Computed values

## YAG (yttrium aluminum garnet) in Ia-3d, cubic
G0W0 from r2SCAN results
least direct gap by G0W0 from r2SCAN: 7.42 eV
excess of the least direct gap over the band gap by G0W0 from r2SCAN: 0.00 eV
expt.: band gap = 8.0 eV

## CdHgTe2 in R3m, rhombohedral
G0W0 from r2SCAN results
least direct gap by G0W0 from r2SCAN: 0.52 eV
excess of the least direct gap over the band gap by G0W0 from r2SCAN: 0.00 eV

## Li2O7S2 in Pnma, orthorhombic
G0W0 from r2SCAN results
least direct gap by G0W0 from r2SCAN: 10.02 eV
excess of the least direct gap over the band gap by G0W0 from r2SCAN: 0.00 eV

## Zn2Si2As3P in C2
G0W0 from r2SCAN results
least direct gap by G0W0 from r2SCAN: 1.96 eV
excess of the least direct gap over the band gap by G0W0 from r2SCAN: 0.00 eV

## LiNb3O10Sr2 in I-4m2, tetragonal
G0W0 from r2SCAN results
least direct gap by G0W0 from r2SCAN: 3.90 eV
excess of the least direct gap over the band gap by G0W0 from r2SCAN: 0.50 eV

## O5Sc2Sr2 in Ima2, orthorhombic
G0W0 from r2SCAN results
least direct gap by G0W0 from r2SCAN: 5.32 eV
excess of the least direct gap over the band gap by G0W0 from r2SCAN: 0.02 eV

## I2SeTl4 in Cmce, orthorhombic, start: r²SCAN
G0W0 from r2SCAN results
least direct gap by G0W0 from r2SCAN: 1.63 eV
excess of the least direct gap over the band gap by G0W0 from r2SCAN: 0.00 eV

## Cd2As2O7 (cadmium pyroarsenate) in C2/c, monoclinic
G0W0 from r2SCAN results
least direct gap by G0W0 from r2SCAN: 4.80 eV
excess of the least direct gap over the band gap by G0W0 from r2SCAN: 0.28 eV

## Cs3InO3 in P21/c, monoclinic
G0W0 from r2SCAN results
least direct gap by G0W0 from r2SCAN: 4.26 eV
excess of the least direct gap over the band gap by G0W0 from r2SCAN: 0.00 eV

## half-Heusler ScAuSn in F-43m, start: r²SCAN
G0W0 from r2SCAN results
least direct gap by G0W0 from r2SCAN: 1.73 eV
excess of the least direct gap over the band gap by G0W0 from r2SCAN: 1.43 eV

## wurtzite CdTe in P63mc
G0W0 from r2SCAN results
least direct gap by G0W0 from r2SCAN: 1.86 eV
excess of the least direct gap over the band gap by G0W0 from r2SCAN: 0.00 eV
expt.: CdTe (P63mc): band gap = 1.47 eV (film, UV-Vis absorption)

## GeHgK2Te4 in I-42m, tetragonal
G0W0 from r2SCAN results
least direct gap by G0W0 from r2SCAN: 1.36 eV
excess of the least direct gap over the band gap by G0W0 from r2SCAN: 0.11 eV